First-principles data

the lithium aluminum oxide LiAlO₂ (R3m, no. 160) (pressure: 4.5 GPa) was studied in SevenNet-0 (machine-learned potential), where its V/N equals 8.8 Å^3/atom. Measurements on LiAlO2 (P41212) at ambient pressure find a volume of 10.43 Å³/atom (345 K, diffraction).

the potassium scandium zirconium oxide KScZr₂O₆ (I4̄2m, no. 121) (pressure: 4.5 GPa) was studied in SevenNet-l3i5 (machine-learned potential), where its V/N equals 12.9 Å^3/atom.

Within DFT-PBE, Sb₂SiV₄ (I4/mcm, no. 140) is found to have a V/N of 16.3 Å^3/atom.

Within PET-OMAD-S (machine-learned potential), the mercury aluminum telluride HgAl₂Te₄ (I4̄, no. 82) is found to have a V/N of 31.6 Å^3/atom.

monoclinic Ga₂S₃ was studied in PET-OMat-S (machine-learned potential), where its V/N equals 22.7 Å^3/atom. As measured, Ga2S3 (Cc) has a volume of 21.34 Å³/atom (294 K, diffraction).

Within MACE-MPA-0 (machine-learned potential), GeSi₂SnTe₈ (P3, no. 143) is found to have a V/N of 50.5 Å^3/atom.

Within DFT-r2SCAN, the barium strontium titanium oxide BaSrTi₂O₆ (Cm, no. 8) (+3% biaxial strain parallel to (001)) is found to have a V/N of 12.9 Å^3/atom.

Br₂MoP₂V (P6̄m2, no. 187) was studied in rev-vdW-DF2, where its V/N equals 18.5 Å^3/atom.

the lutetium gallium oxide LuGaO₃ (P6₃/mmc, no. 194) (+1% biaxial strain parallel to (0001)) was studied in PBEsol+D3(BJ), where its V/N equals 11.9 Å^3/atom.

AgCuAl2O4 (P-6m2) (at 9 GPa) was studied in DFT-PBEsol, where its V/N equals 10.0 Å^3/atom.

Within GFN1-xTB (tight binding), the indium gallium aluminum phosphide InGa₃AlP₅ (R3m, no. 160) is found to have a V/N of 22.8 Å^3/atom.

GeO₈Si₃ (P2/m, no. 10) was studied in optB88-vdW, where its V/N equals 8.4 Å^3/atom.

SiSn (P6₃/mmc, no. 194) was studied in DFT-PBE, where its V/N equals 27.8 Å^3/atom.

Within MS2, rutile O₂Sn is found to have a V/N of 12.1 Å^3/atom. When it is measured, the volume is 11.97 Å³/atom (diffraction).

the gallium aluminum arsenide GaAl₂As₃ (P3m1, no. 156) was studied in PBE+D3, where its V/N equals 23.3 Å^3/atom.

Within GFN1-xTB (tight binding), AsIn₃P₂ (Cm, no. 8) (Cm-ordered, unlike-pair fraction 39%) is found to have a V/N of 27.1 Å^3/atom.